Calculated properties

The (110) surface of Sc2RuGa [Fm-3m] was studied in r2SCAN, where its work function equals 3.8 eV.
Within r2SCAN, the (210) surface of Fe2PtSi [F-43m] is found to have a work function of 4.3 eV.
Within r2SCAN, the (112) surface of ordered Hf0.5Ti0.5Rh [I4/mmm] is found to have a work function of 4.1 eV.
The (0001) surface of La6Rh5 [P-31m] was studied in LDA, where its work function equals 3.3 eV.
The (10-11) surface of W3Te4 [R-3] was studied in r²SCAN+rVV10, where its work function equals 5.0 eV.
The (010) surface of LaTe3 [Cmcm] was studied in r²SCAN+rVV10, where its work function equals 5.2 eV. In the lab, LaTe3 (Cmcm) shows a work function of 4.7 eV (film, 20 nm, (010) face, Kelvin probe force microscopy immediately after exfoliation).
Within PBEsol, the (010) surface of Ta2BC [Cmcm] is found to have a work function of 4.5 eV.
Within r2SCAN, the (100) surface of Sr2HfTaO6 [P2_1/c] is found to have a work function of 2.9 eV.